{"compound": "InAlP2", "space_group": "P-4m2, #115", "system": "(100) plane strained biaxially by +2.4%, remaining dimensions unchanged", "experiment": "In0.5Al0.5P (zincblende random alloy, F-43m): smallest direct gap = 2.6 eV (film, low-temperature optical absorption)", "method": "PBE+D3(BJ)", "calculated minimum direct band gap [eV]": 1.431}